Calculated properties

Crystal  Space group  System  Functional  Remark  Result  measured
Cs3ClI2  P-3m1, No. 164  -  TM  -  heat of formation -1.85 eV/atom  -
CsRbK2S2  P4mm, No. 99  -  PET-MAD-S 1.6 (machine-learned potential)  -  isotropic shear modulus μ (Hill approximation) 7.22 GPa; VRH-averaged elastic modulus E 19.06 GPa; elastic stiffness c11 31.72 GPa; elastic stiffness c12 4.62 GPa; elastic stiffness c13 13.86 GPa; elastic stiffness c33 31.63 GPa  -
HfPdAl2  P4/mmm, No. 123  -  SevenNet-0 (machine-learned potential)  -  cell volume per atom 16.8 Å^3/atom  -
LaCuP2  I-4m2, No. 119  -  PET-OMat-S (machine-learned potential)  -  minimum optical phonon frequency ω_min at the Γ point (imaginary modes negative) 87.15 1/cm  -
HfMoGa  Imma, No. 74  -  DFT (PBEsol)  -  polycrystalline longitudinal sound velocity 5.045 km s⁻¹; transverse wave speed c_T in a polycrystalline solid 2.752 km s⁻¹; θ_D from elastic constants 356.1 K  -
LiAgO2  Pmna  -  hybrid DFT (HSE06)  -  calculated minimum vertical band gap 2.611 eV  -
NbTiWSi6  P2, No. 3  -  DFT (PBEsol)  -  minimum optical phonon frequency ω_min at the Γ point (imaginary modes negative) 138.5 1/cm; electron-phonon interaction constant lambda 0.356; average distance an electron travels between collisions at 300 K 7.822 nm  -
Ru3Rh  Pmm2  -  DFT (PBEsol)  -  calculated bandgap energy 0.00 eV  -
PbGe3Si  Imm2, No. 44  -  r2SCAN+SOC  -  density of states N(E) averaged over approximately E_F ± 0.2 eV 0.064 states/eV per atom  -
NaAg3TiS4  P-43m, No. 215  -  DFT (PBEsol)  -  calculated minimum vertical band gap 1.875 eV  -
CsAsTe2  R3m, No. 160  -  DFT (r2SCAN)  doubtful: two programs disagree under PBEsol  reciprocal of the direction-averaged inverse hole effective mass 1.046 mₑ  -
Zr2NbAuN  P4/mmm, No. 123  -  DFT (PBEsol)  -  minimum optical phonon frequency ω_min at the Γ point (imaginary modes negative) 87.05 1/cm  -
BaCuAs2  Cmcm, No. 63  (001) in-plane biaxial strain of -1%  DFT (r2SCAN)  -  cell volume per atom 22.6 Å^3/atom  -
LaLuCu2O4  P-3m1, No. 164  -  DFT (PBEsol)  -  elastic stiffness c33 250.6 GPa; elastic stiffness c44 10.67 GPa; ν (Hill average) 0.392  -
VRh  Cmmm, No. 65  +1.6% strain applied along the [001] axis  GAM  -  calculated bandgap energy 0.00 eV  -
NbSi5C6  P3m1  -  DFT (PBEsol)  -  heat of formation -0.12 eV/atom  -
Sc3InYN5  Imm2, No. 44  -  DFT (r2SCAN)  -  heat of formation -1.65 eV/atom  -
Ca2PtSe  P4/mmm, No. 123  -  DFT (PBEsol)  doubtful: two programs disagree under PBEsol  electron effective mass 0.14 mₑ  -
RhCu2In  P4/mmm  -  DFT (PBEsol)  -  cell volume per atom 14.0 Å^3/atom  -
Pb3Si5  I-42m  -  DFT (PBEsol)  -  cell volume per atom 26.7 Å^3/atom  -
Au5Cu  P-62m  -  DFT (PBEsol)  -  ρλ figure of merit for c-axis transport 8.732 10⁻¹⁶ Ω m²  -
diamond (C)  -  (110) in-plane biaxial strain of +2.4%  GLLB-SC  -  calculated minimum vertical band gap 6.296 eV  unstrained C (diamond, Fd-3m): smallest direct gap = 7.3 eV
rocksalt PbS  -  -  DFT-LDA  without LO-TO splitting  highest Γ-point phonon frequency 76 1/cm  highest zone-centre phonon = 65.04 cm⁻¹ (300 K, zone-centre TO phonon)
Sr2AgCd  Amm2, No. 38  -  DFT (PBEsol)  -  density of states N(E) averaged over approximately E_F ± 0.2 eV 0.681 states/eV per atom; average Fermi velocity 4.315 10⁵ m/s; isotropic shear modulus μ (Hill approximation) 12.44 GPa; VRH-averaged elastic modulus E 32.60 GPa; ν (Hill average) 0.310; polycrystalline longitudinal sound velocity 2.977 km s⁻¹  -
In3GaSe4  R3m  -1.5% biaxial strain in the (0001) plane  GW (G0W0@r2SCAN)  -  calculated bandgap energy 1.65 eV  -
Zr3TiIn2C2  P3m1  -  PBEsol+DMFT  -  largest persistent d-electron local moment in the paramagnet 0.029 μ_B; maximum short-time (τ = 0) d-shell moment 1.547 μ_B; mass enhancement m*/m 1.035  -
Al4PN3  Pm-3m  -  DFT (r2SCAN)  -  heat of formation -0.61 eV/atom  -
ScAlN2  R3m, No. 160  (11-20) in-plane biaxial strain of -3%  DFT (PBEsol)  -  cell volume per atom 11.9 Å^3/atom  -
PtPbBiO6  P312, No. 149  (0001) in-plane biaxial strain of +2.4%  vdW-DF3-opt2  -  cell volume per atom 14.3 Å^3/atom  -
Pd3Pt  I4/mmm  on the lattice of Rh3Pt  DFT (PBEsol)  -  density of states N(E) averaged over approximately E_F ± 0.2 eV 1.883 states/eV per atom; average Fermi velocity 2.910 10⁵ m/s; intraband plasma frequency ω_p (isotropic average) 7.108 eV; bare in-plane plasma frequency ω_p,ab 7.329 eV; Drude plasma energy ħω_p along the c axis 6.644 eV; product of resistivity and electron mean free path, averaged over directions 4.143 10⁻¹⁶ Ω m²  -
HfSnPtSe5S  P1  -  rVV10  doubtful: the cell and its end members may not have kept one structure  ΔE_mix vs. P312 HfSnPtS6 and P312 HfSnPtSe6 -7.264 meV atom⁻¹  -
BaCd2CuO4  Amm2, No. 38  -  LDA+U  doubtful: it includes the strain energy of another functional's geometry  ΔE_mix vs. Cmmm BaCu3O4 and Cmmm BaCd3O4 65.85 meV atom⁻¹  -